Within HSE06, GaAlAs2O8 (I-4m2) is found to have a theoretical band gap of 4.30 eV. Within SOGGA11-X, IrKS2 (R3m) (uniaxially strained by +3% along [0001]) is found to have a volume of 20.7 Å³ per atom. ordered PbS0.75Te0.25 (C2/m) was studied in PET-MAD-S 1.6 (machine-learned potential), where its volume equals 28.7 Å³ per atom. Within PET-OMat-S (machine-learned potential), HgCd3S2Se2 (R3m) (under +1.12% shear between [0001] and [11-20]) is found to have a lowest optical phonon at the zone centre (negative if imaginary) of 23.05 cm⁻¹. Within r2SCAN, scheelite hafnium germanate (remark: without LO-TO splitting) is found to have a top optical phonon of 800 cm⁻¹. Within LDA, cobalt distannide (I4/mcm) (uniaxially strained by +2.4% along [100]) (remark: without LO-TO splitting) is found to have a top optical phonon of 225 cm⁻¹. ZnNiLa2Si2 (Pmm2) was studied in PBEsol (remark: doubtful: it relaxed to a cell whose proportions differ from the given one's by over 8%), where its lowest optical phonon at the zone centre (negative if imaginary) equals 68.51 cm⁻¹, its electron-phonon coupling constant λ equals 0.665 and its electrons' mean free path at 300 K equals 2.782 nm. Within PBEsol, Cd4PbSeTe4 (I4/mmm) is found to have an elastic constant C33 of 99.78 GPa, an elastic constant C44 of 17.83 GPa, a Poisson's ratio (Hill average) of 0.314, a longitudinal speed of sound in a polycrystal of 3.352 km/s, a transverse speed of sound in a polycrystal of 1.747 km/s and an elastic Debye temperature of 193.5 K. Within r²SCAN+D3(BJ), In3Te4 (R-3m) ((0001) biaxial strain, ε∥ = +1%, ε⊥ = 0) (remark: without LO-TO splitting) is found to have a top optical phonon of 155 cm⁻¹. VTaTi2Ge2 (P-4m2) (at the lattice parameters of Ti2ZrVGe2) was studied in HSE06, where its density of states within about 0.2 eV of the Fermi level equals 0.490 states/eV per atom. Within r2SCAN, SnLaRbBr6 (P312) (ε_biax = +1% in the (11-20) plane) is found to have a volume of 42.2 Å³ per atom. spinel cadmium indate ((110) biaxial strain, ε∥ = +2%, ε⊥ = 0) was studied in r²SCAN+D3(BJ)-ATM, where its theoretical band gap equals 1.36 eV. Within HSE06, MgGeTe2 (R-3m) is found to have a theoretical smallest direct gap of 1.738 eV. GeCu2O4 (C2/c) (+2.4% uniaxial strain along [100]) was studied in r2SCAN, where its lowest optical phonon at the zone centre (negative if imaginary) equals 112.4 cm⁻¹. titanium trisulfide (Cmcm) was studied in LDA (remark: without LO-TO splitting), where its top optical phonon equals 544 cm⁻¹. In the lab, TiS3 (monoclinic, P21/m) shows a highest zone-centre phonon of 556 cm⁻¹ (300 K, Raman spectroscopy). Within PBEsol, Al3InP2Sb2 (R3m) is found to have a mean electron mass of 0.11 electron masses. AgYOSe (P4/nmm) was studied in MACE-MPA-0 (machine-learned potential) (remark: without LO-TO splitting), where its top optical phonon equals 433 cm⁻¹. Within HSE06, Cd2AgCuBa2S5 (Cm) ((001) biaxial strain, ε∥ = +2.25%, ε⊥ = 0) is found to have a mean distance to the nearest neighbour of 2.614 Å, a shortest distance from Cu to its first shell of neighbours of 2.321 Å and a longest distance from Cu to its first shell of neighbours of 2.359 Å. Within PBEsol, Ga4AlN4As (I-4m2) (at 5 GPa) is found to have a volume of 12.6 Å³ per atom. Within PBEsol, AlCu2Si2 (P-3m1) is found to have an energy of formation of 0.06 eV per atom. Within LDA, Sn3C (P6_3mc) is found to have a volume of 22.5 Å³ per atom. Ru3WTa (Cmcm) was studied in HSE06, where its theoretical band gap equals 0.00 eV. hexagonal FeGe (P6/mmm) (-2.4% uniaxial strain along [1-100]) was studied in HSE06, where its density of states within about 0.2 eV of the Fermi level equals 0.302 states/eV per atom, its spin polarisation near the Fermi level equals -8.38 %, its largest spin moment on one atom equals 2.900 μB, its energy relative to the unstrained cell equals 5.541 meV/atom and its uniaxial stress, positive in tension equals -4.859 GPa. As measured, unstrained FeGe (P6/mmm) has an ordered moment of 1.7 μB (for Fe, roughly). AlPt6Ge (I-42m) was studied in HSE06, where its energy of formation equals -0.66 eV per atom.